First-principles data

1. WC-type MoP, (11-20) facet, slab thickness = 4.9 Å: RPBE computed E_g 0.00 eV; vs experiment: bulk MoP (P-6m2): band gap 0 eV (a metal, no gap)